Simulation summary

Experiment gives ScLaO3 (Pnma) a volume of 13.31 Å³/atom (diffraction). We ran DFT-PBE on orthorhombic ScLaO3 (Pnma) and found that its cell volume per atom is 14 A^3/atom. Experiment gives V4KO10 (Cmcm) a volume of 13.26 Å³/atom (diffraction). We ran PBE0 on V4KO10 (Cmcm) and found that its cell volume per atom is 13 A^3/atom. Experiment gives LaB6 (Pm-3m) a volume of 10.26 Å³/atom (diffraction). We ran revTPSS on LaB6 (Pm-3m) and found that its cell volume per atom is 10 A^3/atom. In experiments on Sn2Ir (Fm-3m), the volume is 21.22 Å³/atom (diffraction). We ran vdW-DF2 on Sn2Ir (Fm-3m) and found that its cell volume per atom is 25 A^3/atom. In experiments on Fe (Im-3m), the volume is 11.78 Å³/atom (298 K, diffraction). We ran HSE06+D3 on bcc Fe and found that its cell volume per atom is 12 A^3/atom. We ran DFT-PBEsol on Cs2TlAgBr6 (Fm-3m) and found that its cell volume per atom is 33 A^3/atom. Measurements on LiNaHSiB3O8 (P21/c) find a volume of 9.90 Å³/atom (298 K, diffraction). When LiNaHSiB3O8 (P2_1/c) is calculated with vdW-DF3-opt2, the cell volume per atom is 10 A^3/atom. Experimentally, ZnBaF4 (Cmc21) has a volume of 14.81 Å³/atom (100 K, diffraction). We ran DFT-PBEsol on ZnBaF4 (Cmc2_1) and found that its cell volume per atom is 15 A^3/atom. When Al11NaO17 (P63/mmc) is measured, the volume is 10.53 Å³/atom (diffraction). When Al11NaO17 (P6_3/mmc) is calculated with vdW-DF2, the cell volume per atom is 11 A^3/atom. Experiment gives Fe2SiO4 (Pnma) a volume of 10.94 Å³/atom (153 K, diffraction). When Fe2SiO4 olivine is calculated with B3LYP, the cell volume per atom is 11 A^3/atom. Experimentally, ZrAg (P4/nmm) has a volume of 19.85 Å³/atom (diffraction). When B11 ZrAg (P4/nmm) is calculated with SCAN, the cell volume per atom is 20 A^3/atom. In the lab, Pt2Tm (Fd-3m) shows a volume of 17.97 Å³/atom (diffraction). When Pt2Tm (Fd-3m) is calculated with DFT-HSE06, the cell volume per atom is 18 A^3/atom.